Task: estimate the DFT-PBEsol result for Nb$_{2}$WMo$_{4}$ (space group Fmm2) (+2.4% uniaxial strain along [010]).
Answer: DOS near E$_{F}$ (about ±0.2 eV) 0.551 states/eV per atom, E(ε) − E(0) 6.827 meV per atom and uniaxial tensile stress (negative in compression) 5.852 GPa

Task: estimate the Stillinger-Weber (force field) result for Cd$_{5}$HgS$_{5}$Te (space group P3m1).
Answer: softest optical mode frequency at q = 0 (negative if unstable) 34.87 cm⁻¹

Q: What does Stillinger-Weber (force field) give for Cd$_{2}$HgS$_{2}$Se (space group Imm2)?
A: The cell volume per atom is 25.9 Å3/atom.

Q: What does PET-OMat-S (machine-learned potential) give for Tl2GeTe (space group I-42d) (remark: without LO-TO splitting)?
A: The highest optical phonon frequency at Γ is 191 cm⁻¹.

Q: What does DFT-PBEsol give for FeCo$_{4}$Pt$_{6}$Ni (space group Pmm2)?
A: The net magnetization is 1.10 μB/atom.

Q: What does DFT-r2SCAN give for RaAg2SiS4 (space group I222)?
A: The theoretical density is 5.144 g/cm³, the mean distance to the closest neighbouring atom is 2.370 Å, the cell parameter a is 6.626 Å, the lattice parameter b is 7.101 Å, the cell parameter along the c axis is 8.208 Å and the average nearest-neighbor distance at the 2-coordinate S site is 2.303 Å.

Q: What does DFT-r2SCAN give for Ga$_{6}$P$_{2}$AsSb$_{3}$ (space group P3m1)?
A: The cell volume per atom is 24.9 Å3/atom.

Q: What does DFT-r2SCAN give for BaSrBi4O12 (space group C2/m) (+1.6% biaxial strain in the (001) plane)?
A: The cell volume per atom is 17.1 Å3/atom.

Q: What does DFT-r2SCAN give for Ag$_{2}$CuAsTe$_{4}$ (space group I-4)?
A: The DOS near E$_{F}$ (about ±0.2 eV) is 0.219 states/eV per atom.

Q: What does DFT-HSE06 give for ScInSi$_{2}$O$_{7}$ (space group Imma)?
A: The theoretical E$_{g}$ is 4.59 eV.

Task: estimate the DFT-r2SCAN result for RbIrS$_{2}$ (space group P6$_{3}$/mmc).
Answer: bulk modulus B 77 GPa

Q: What does DFT-HSE06 give for monoclinic Ga2S3 (space group Cc) (+1.2% biaxial strain in the (001) plane)?
A: The cell volume per atom is 22.5 Å3/atom.
In experiments on unstrained Ga2S3 (Cc), the volume is 21.34 Å³/atom (294 K, diffraction).

Task: estimate the rVV10 result for ZnCoTe$_{2}$ (space group P-4m2).
Answer: cell volume per atom 26.1 Å3/atom

Task: estimate the DFT (LDA) result for FeC$_{4}$O$_{4}$ (space group Ibam) (on the lattice of RuC4O4).
Answer: theoretical E$_{g}$ 1.73 eV

Task: estimate the MACE-MPA-0 (machine-learned potential) result for Au$_{6}$InO$_{8}$ (space group Fm-3m).
Answer: G$_{Hill}$ 10.73 GPa, polycrystalline Young's modulus (Hill) 31.15 GPa, elastic modulus C$_{11}$ 121.1 GPa, elastic modulus C$_{12}$ 99.80 GPa, elastic modulus C$_{44}$ 10.78 GPa and ν$_{VRH}$ 0.451

Q: What does BEEF-vdW give for WFe3 (space group P4/mmm)?
A: The DOS near E$_{F}$ (about ±0.2 eV) is 0.717 states/eV per atom, the average Fermi velocity is 3.158 10⁵ m/s, the spin polarization around the Fermi energy is 19.78 % and the max. atomic spin moment m$_{s}$ is 2.594 Bohr magnetons.

Q: What does DFT-r2SCAN give for NbSn$_{2}$ (space group Fddd) (at 1 GPa)?
A: The first-shell Sn bond distance (max.) is 3.646 Å and the relative change in volume ΔV/V$_{0}$ is -0.935 %.

Q: What does DFT-r2SCAN give for Nb$_{3}$Co$_{4}$Ag (space group P3m1)?
A: The DOS near E$_{F}$ (about ±0.2 eV) is 0.977 states/eV per atom, the spin polarization around the Fermi energy is -42.93 % and the max. atomic spin moment m$_{s}$ is 1.991 Bohr magnetons.

Task: estimate the DFT-HSE06 result for RuPdAs (space group F-43m).
Answer: softest optical mode frequency at q = 0 (negative if unstable) 221.2 cm⁻¹

Task: estimate the PET-MAD-S 1.6 (machine-learned potential) result for MgBeZn$_{2}$Te$_{4}$ (space group P3m1).
Answer: cell volume per atom 28.3 Å3/atom

Task: estimate the GW (G0W0@r2SCAN) result for Sr$_{2}$Ag$_{2}$ZrSe$_{4}$S (space group Cm).
Answer: theoretical E$_{g}$ 1.08 eV

Q: What does rev-vdW-DF2 give for PdGeSe4 (space group P2/m) (+2% biaxial strain in the (100) plane)?
A: The cell volume per atom is 22.6 Å3/atom.

Task: estimate the DSH result for LiNbO3-type ZnSnO3 (space group R3c).
Answer: theoretical E$_{g}$ 4.04 eV
As measured, it has a band gap of 3.4 eV.

Q: What does DFT-r2SCAN give for EuFCl (space group P4/nmm) (-1% uniaxial strain along [001])?
A: The max. atomic spin moment m$_{s}$ is 6.597 Bohr magnetons, the E(ε) − E(0) is 0.388 meV per atom and the uniaxial tensile stress (negative in compression) is -0.520 GPa.